Simulation summary

When calcium oxide (at 4 GPa) is calculated with HSE06, the calculated E_gap is 5.31 eV. Experimentally, CaO (Fm-3m) at ambient pressure has a band gap of 6.9 eV (direct, optical). When Sr2Ag (Pnnm) is calculated with vdW-DF-C09, the average volume per atom is 40.0 Å³ per atom. When KInS2 (potassium indium sulfide) (R3m, no. 160) is calculated with PBEsol, the average volume per atom is 23.6 Å³ per atom. Measurements on KInS2 (C2/c) find a volume of 27.91 Å³/atom (diffraction). When γ-triphosphorus pentanitride (Imm2, no. 44) (at 4 GPa) is calculated with PET-OMat-S (machine-learned potential), the average volume per atom is 9.3 Å³ per atom. When P3N5 (Imm2) at ambient pressure is measured, the volume is 9.25 Å³/atom (diffraction). We ran HSE06 on V6PtGa intermetallic (Pm-3, no. 200) and found that its lowest zone-center optical phonon frequency (negative if imaginary) is 141.3 cm^-1. We ran N12-SX on Ni2As (nickel arsenide) (P4/nmm, no. 129) and found that its average DOS within approximately ±0.2 eV of the Fermi level is 0.489 states/eV per atom. We ran r2SCAN on In5Ga2N7 (indium gallium nitride) (I-4m2, no. 119) and found that its calculated E_gap is 0.24 eV. When GaBNP (P3m1, no. 156) ((0001) plane strained biaxially by -3.6%) is calculated with BLYP, the directionally averaged hole effective mass (harmonic mean) is 0.405 m₀, the E(ε) − E(0) is 41.40 meV per atom and the average in-plane normal stress (+ tensile, − compressive) is -15.60 GPa. When AlBiO3 (aluminum bismuth oxide) (C2/m, no. 12) ((001) plane strained biaxially by +2%) is calculated with SevenNet-0 (machine-learned potential), the average volume per atom is 12.8 Å³ per atom. We ran HSE06 on germanium selenide (R-3m, no. 166) (keeping the GeTe lattice) and found that its calculated E_gap is 0.67 eV. In the lab, unstrained GeSe (Pnma) shows a band gap of 1.08 eV (powder, optical reflectance). When HfNi5 (Cmmm) (-3% biaxial strain in the (100) plane) is calculated with HISS, the calculated E_gap is 0.00 eV. When Cs2KRbAu4Se4 (Imm2, no. 44) (ε_[100] = -1%, uniaxial) is calculated with PBEsol, the average volume per atom is 32.9 Å³ per atom. When ScAsS4 (P-1) is calculated with HSE06+D3(BJ), the highest zone-center phonon frequency of the computed cell is 475.7 cm^-1. We ran r2SCAN on SiSnGe2O8 (Imm2, no. 44) and found that its ρ is 6.052 g/cm^3, its mean NN distance is 1.843 Å, its cell parameter a is 6.233 Å, its lattice parameter b is 6.353 Å, its length of lattice vector c is 5.821 Å and its avg. NN distance at the Si site (6 neighbors) is 1.818 Å. We ran MS2 on LuBiO4 (lutetium bismuth oxide) (C2/c, no. 15) and found that its calculated E_gap is 1.03 eV. We ran PBEsol on Cd3Zn2Te5 (cadmium zinc telluride) (R3m, no. 160) (ε_[11-20] = +1.5%, uniaxial) and found that its lowest zone-center optical phonon frequency (negative if imaginary) is 22.11 cm^-1. When CrPdFeNi3 intermetallic (R3m, no. 160) is calculated with r2SCAN (remark: not the ground state), the total magnetic moment per atom is 1.48 μ_B/atom. We ran PBEsol+SOC on Mg2BN2I (C2/c, no. 15) and found that its electron effective mass m* is 0.29 m₀. We ran PBEsol on LaPdZn2Si (lanthanum palladium zinc silicide) (Imm2, no. 44) and found that its formation energy is -0.63 eV/atom. When delafossite PdCoO2 (R-3m) (+2.4% shear strain between [11-20] and [0001]) is calculated with r2SCAN, the average DOS within approximately ±0.2 eV of the Fermi level is 0.128 states/eV per atom, the orientationally averaged unscreened plasma frequency is 3.759 eV, the mean ρ_0 × λ over crystal directions is 23.32 10⁻¹⁶ Ω m², the E(ε) − E(0) is 1.128 meV per atom and the τ is 1.472 GPa. Experimentally, unstrained PdCoO2 (R-3m) has a plasma energy of 4.09 eV (single crystal, in the basal plane, Drude fit to the optical conductivity). We ran PBEsol+DMFT on CrTiCoSi (chromium titanium cobalt silicide) (F-43m, no. 216) and found that its maximum long-time d-shell magnetic moment in the paramagnetic phase is 0.908 μB, its largest instantaneous d-shell magnetic moment is 1.993 μB and its mass enhancement factor is 1.579. When Ti4RhPd (P4/mmm) is calculated with OFR2, the calculated E_gap is 0.00 eV. We ran HSE06 on scheelite-type ScVO4 (I41/a) and found that its calculated E_g (direct) is 4.117 eV. Experiment gives ScVO4 (I41/amd) an optical gap of 3.49 eV (77 K, lowest band of the luminescence excitation spectrum). We ran r2SCAN on CsNaLiLaI6 (R3, no. 146) and found that its highest zone-center phonon frequency of the computed cell is 177.3 cm^-1 and its excess enthalpy over a mechanical mixture of R3 CsNa2LaI6 and R3 CsLi2LaI6 is -1.237 meV per atom.